Calculated properties

## orthorhombic Ba$_{3}$Cu$_{2}$O$_{5}$ (010) surface in No. 71, 4.0 Å film
BEEF-vdW results
remark: doubtful: the gap is so narrow that the bands may be crossed or inverted
theoretical direct band gap: 0.309 eV

## SiBiTe3 in R-3, sheet, 3 layers
DFT-LDA results
theoretical direct band gap: 0.977 eV
experiment: bulk SiBiTe3 (R-3): band gap 0.25 eV (infrared absorption edge)

## monoclinic Al$_{2}$O$_{3}$ (001) surface in No. 15, 11.6 Å film
HSE06 hybrid DFT results
theoretical direct band gap: 5.464 eV
experiment: bulk Al2O3 (R-3c): band gap 8.8 eV

## rhombohedral BeCs$_{4}$P$_{2}$ (11$\bar{2}$0) surface in No. 166, 6.0 Å film
HLE17 results
theoretical direct band gap: 0.779 eV

## monoclinic O$_{3}$SrTc (100) surface in No. 12, 12.2 Å film
HSE06 hybrid DFT results
theoretical direct band gap: 1.620 eV

## Li$_{2}$O$_{4}$W(IV), (001) slab, 12.5 Å film
r²SCAN+D3(BJ) results
theoretical direct band gap: 4.399 eV

## NiAs-type MgSe (10$\bar{1}$0) surface, 10.0 Å film
HISS+SOC results
theoretical direct band gap: 3.393 eV
experiment: bulk MgSe (zincblende, F-43m): band gap 4.0 eV

## K2NaI3 in Immm, (100) surface, 9.5 Å film
HSE06 hybrid DFT results
theoretical direct band gap: 4.298 eV

## monoclinic Ag$_{2}$BaSe$_{2}$SiTe$_{2}$ (100) surface in No. 5, 7.3 Å film
HISS results
theoretical direct band gap: 2.768 eV

## monoclinic ordered In$_{0.4}$Al$_{0.6}$P$_{0.6}$As$_{0.4}$ (010) surface in No. 8, 6.1 Å film
HISS+SOC results
theoretical direct band gap: 1.583 eV

## orthorhombic CsFH$_{2}$Na$_{2}$ in No. 71
MS1 results
theoretical direct band gap: 3.788 eV

## rhombohedral ordered Mg$_{0.4}$Cd$_{0.6}$S$_{0.6}$Te$_{0.4}$ (11$\bar{2}$0) surface in No. 160, 4.3 Å film
HSE06 hybrid DFT results
theoretical direct band gap: 3.332 eV

## trigonal ordered In$_{0.5}$Al$_{0.5}$As$_{0.5}$Sb$_{0.5}$ (11$\bar{2}$0) surface in No. 156, 10.8 Å film
SCAN results
theoretical direct band gap: 1.123 eV

## orthorhombic ClOSc in No. 59, ultrathin sheet, 1 layer
HISS results
theoretical direct band gap: 6.943 eV

## RbGeSbBr6 in P312, (11-20) surface, 10.8 Å film
HSE06 hybrid DFT results
theoretical direct band gap: 3.073 eV

## HgInPSe in R3m
HSE06 hybrid DFT results
theoretical direct band gap: 0.593 eV
hole effective mass m$_{h}$* harmonically averaged over directions: 0.151 m₀

## Cd3SeTe2 in Cc, (010) surface, 6.7 Å film
HISS results
theoretical direct band gap: 2.478 eV

## orthorhombic Cu$_{3}$InO$_{2}$ (110) surface in No. 64, 4.6 Å film
HSEsol results
theoretical direct band gap: 1.961 eV

## orthorhombic Al$_{2}$Se$_{3}$ (110) surface in No. 44, 10.9 Å film
HSE06 hybrid DFT results
theoretical direct band gap: 3.070 eV
experiment: bulk Al2Se3 (wurtzite, P63mc): band gap 3.1 eV (298 K)

## tetragonal Hg$_{2}$STe$_{2}$Zn (100) surface in No. 119, 4.3 Å film
mBEEF results
theoretical direct band gap: 1.138 eV

## TlCdBr3 in Pnma, (001) surface, 22.8 Å film
r2SCAN meta-GGA results
theoretical direct band gap: 3.328 eV

## monoclinic BaBiCuTe$_{3}$ (010) surface in No. 11, 4.4 Å film
HSE06 hybrid DFT results
theoretical direct band gap: 1.889 eV

## monoclinic CuO$_{3}$V (010) surface in No. 8, 9.4 Å film
DFT (PBEsol) results
theoretical direct band gap: 0.224 eV

## monoclinic ordered In$_{0.25}$Ga$_{0.75}$P$_{0.5}$As$_{0.5}$ (010) surface in No. 8, 10.0 Å film
HSE06@PBE results
theoretical direct band gap: 1.764 eV